Computed values

Formula	Space group	Case	Theory	Remark	Result	experiment
KBiHf2O6	C2/m	-	MACE-MPA-0 (machine-learned potential)	-	modulus of rigidity (Hill average) 35.22 GPa; E_Hill 94.15 GPa; Poisson's ratio νH in the Hill approximation 0.337; polycrystalline longitudinal elastic wave velocity vl 4.780 km/s; transverse acoustic velocity vT in polycrystalline form 2.373 km/s; Debye temperature derived from elastic moduli 299.2 K	-
Li2LaBiS4	C2/m	-	PET-MAD-S 1.6+D3(BJ) (machine-learned potential)	-	average volume per atom 21.7 Å^3/atom	-
HfTiSi2	P21/m	-	DFT (PBEsol)	-	average volume per atom 15.7 Å^3/atom	-
A15 Nb3Pt	-	-	r2SCAN meta-GGA	-	near-Fermi-level density of states (DOS, window half-width ≈ 0.2 eV) 1.201 states/eV per atom	-
KLaZr2O6	P4/mmm	-	DFT (PBEsol)	-	electron effective mass m* 0.57 m₀	-
BNbC2	P3m1	-	DFT (PBE)	-	near-Fermi-level density of states (DOS, window half-width ≈ 0.2 eV) 0.481 states/eV per atom	-
Mg2Zn2SeTe3	Pm	-	DFT (PBEsol)	-	minimum first-shell distance around Se 2.517 Å; maximum first-shell bond length around selenium 2.606 Å	-
HfSi3O8	C2	external pressure of 9 GPa	DFT (PBEsol)	doubtful	harmonic mean of the directional hole effective masses 1.496 m₀	-
Ba2TiSnO6	Fm-3m	-	GW (G0W0@PBE)	-	theoretical lowest direct bandgap 4.795 eV	-
cementite-type Pd3P	-	+1.6% [010] uniaxial strain, lateral dimensions fixed	r2SCAN meta-GGA	-	near-Fermi-level density of states (DOS, window half-width ≈ 0.4 eV) 0.364 states/eV per atom; E_strain 2.431 meV atom⁻¹; tension-positive uniaxial stress 3.271 GPa	-
NaNiSe2	C2/c	ε_biax = +2% in the (001) plane	DFT (PBE)	-	average volume per atom 22.9 Å^3/atom	-
AlIn2GaAs4	P-42m	+1.6% uniaxial strain along [001]	r2SCAN meta-GGA	-	unit cell dimension a 5.844 Å; unit-cell parameter c 6.006 Å; ρ_calc 5.068 g/cm^3; average distance from each atom to its closest neighbor 2.518 Å; minimum first-shell distance around Al 2.481 Å; maximum first-shell bond length around aluminum 2.481 Å	-
delta-AuSn	P6_3/mmc	ε_[1-100] = -2%, uniaxial	DFT (PBE)	-	average volume per atom 23.8 Å^3/atom	unstrained AuSn (P63/mmc): volume = 22.35 Å³/atom (diffraction)
Ge5Si	P-3m1	-	DFT (PBEsol)	-	theoretical Eg 0.00 eV	-
ZrTiPt2Si4	Pm	-	PET-MAD-S 1.6 (machine-learned potential)	-	K0 150 GPa	-
TiW4	Fmmm	ε_biax = +1.6% in the (001) plane	PET-OMat-S (machine-learned potential)	-	E_strain 9.998 meV atom⁻¹; ⟨σ∥⟩ (tension positive) 6.000 GPa	-
ordered Ge1.5Si1.5N4	R3	-	DFT (PBE)	doubtful	harmonic mean of the directional hole effective masses 1.473 m₀	-
TiMoN2	P4/mmm	with the lattice vectors of TiNbN2	DFT (PBE)	-	near-Fermi-level density of states (DOS, window half-width ≈ 0.2 eV) 0.677 states/eV per atom	-
TaNb2V2N5	R3m	at 8 GPa	DFT (PBE)	-	near-Fermi-level density of states (DOS, window half-width ≈ 0.2 eV) 0.618 states/eV per atom	-
cubic BaZrO3	Pm-3m	-	WC	-	ΔEf -3.54 eV atom⁻¹	formation enthalpy = -1780 kJ/mol (298 K, Barin's thermochemical tables)
WMoS4	P-3m1	-1% biaxial strain in the (0001) plane	PBE0@PBE	-	theoretical Eg 1.96 eV	unstrained WMoS4 (alloy, P63/mmc): band gap = 1.4 eV (photoluminescence at ambient conditions)
ordered Al0.5In0.5As	P4/mmm	-	SevenNet-l3i5 (machine-learned potential)	-	average volume per atom 21.9 Å^3/atom	-
Y3CF5	P-62m	at 2 GPa	RPBE	-	theoretical Eg 1.21 eV	-
CeCu2Ge2	I4/mmm	ε_biax = +2.25% in the (001) plane	DFT (PBE)	-	average volume per atom 18.1 Å^3/atom	-
HfW2N3	I4/mmm	-	r2SCAN+SOC	-	average volume per atom 10.9 Å^3/atom	-
Cu2MnHfS4	I-42m	-	DFT (PBEsol)	not the ground state	harmonic mean of the directional hole effective masses 0.583 m₀; largest local spin magnetic moment μ_spin 4.031 Bohr magnetons	-
Sc3InN4	Cmmm	+2.4% biaxial strain in the (001) plane	DFT (PBEsol)	-	maximum first-shell bond length around nitrogen 2.391 Å; strain component in the direction normal to (001) -1.094 %	-
ordered Mg0.5Cd0.5Cl2	-	two-dimensional structure, uniaxially strained in-plane by -2%, normal to a shortest lattice vector	DFT (PBEsol)	-	E_strain 1.713 meV atom⁻¹; σ2D (uniaxial, tensile positive) -0.666 N/m	-
CoFe	Cmmm	-	DFT (PBEsol)	-	average volume per atom 11.0 Å^3/atom	CoFe (Pm-3m): volume = 11.66 Å³/atom (diffraction)
wurtzite indium nitride	-	ε_biax = -0.8% in the (0001) plane	PET-OMat-S (machine-learned potential)	-	E_strain 1.496 meV atom⁻¹; ⟨σ∥⟩ (tension positive) -1.904 GPa	-
LaAgTi2O6	P4/mmm	-	MACE-MPA-0+D3(BJ) (machine-learned potential)	-	average volume per atom 11.8 Å^3/atom	-
MgSnO2	P3m1	with the lattice vectors of MgZnO2	DFT (PBEsol)	-	average distance from each atom to its closest neighbor 1.964 Å; average distance from the Sn site to its 4 nearest neighbors 2.163 Å	-